DFT results

## In$_2$GaP$_3$(11-20) surface [P3m1], 6.1 Å thick film
PET-OMAD-S (machine-learned potential) results
surface energy per unit area: 0.74 J/m^2

## Sn3SSe5 [Cm]
r2SCAN+D3(BJ) results
theoretical E$_g$^dir: 1.079 eV
lab value: Sn3SSe5 (alloy, P-3m1): optical gap 1.41 eV (300 K, piezoreflectance)

## TiGeO$_4$(010) surface [Cmmm], 16.3 Å thick film
vdW-DF-cx results
valence band maximum below the vacuum level: 7.72 eV

## Ti2GeSi3 [C2], As substituting for Si (next to 5 Si and 5 Ti), 16.7% As
PW91 results
D(E) averaged from about 0.4 eV below to about 0.4 eV above E$_F$: 0.334 states/eV per atom

## TaMnSi4 [C2/m], (100) surface, 11.7 Å film
GGA-PBE results
D(E) averaged from about 0.2 eV below to about 0.2 eV above E$_F$: 0.508 states/eV per atom
spin polarization near the Fermi level: 7.08 %
largest local magnetic moment (spin contribution): 1.228 μB

## CuAlCr$_4$S$_8$ [I-4m2]
GGA-PBE results
largest local magnetic moment (spin contribution): 2.669 μB
lab value: CuAlCr4S8 (orthorhombic distorted breathing pyrochlore, Imm2): ordered moment 2.2 μB (for Cr, 2 K, powder neutron diffraction)

## titanium disulphide (TiS$_2$) [P-3m1]
PBE+D3(BJ) results
D(E) averaged from about 0.2 eV below to about 0.2 eV above E$_F$: 0.176 states/eV per atom
⟨v$_F$⟩: 3.338 10⁵ m/s

## ordered PbS$_{0.8}$Te$_{0.2}$(010) surface [C2/m], 8.6 Å thick film
HSE results
theoretical bandgap: 1.89 eV

## NbMoSi$_4$(100) surface [Cmmm], 4.6 Å thick film
GGA-PBEsol results
remark: doubtful: it includes the strain energy of another functional's geometry
surface energy per unit area: 2.21 J/m^2

## Cs$_4$LiAgV$_2$O$_8$ [Cm]
GGA-PBEsol results
remark: doubtful
directional harmonic mean hole mass ⟨1/m$_h$*⟩⁻¹: 7.001 m0

## rutile hafnium(IV) oxide [P4$_2$/mnm], fluorine at the oxygen position, F doping level: 6.25%
GGA-PBE results
theoretical maximum gap around the Fermi energy: 3.912 eV
theoretical energy of the lowest unoccupied state relative to the highest occupied state: 0.000 eV
lab value: undoped HfO2 (phase not stated): band gap 5.8 eV (approximate value)

## VSnS$_4$ [P2/m], 2D slab, 2 monolayers
PBE+D3(BJ) results
net spin moment: 0.13 μB per atom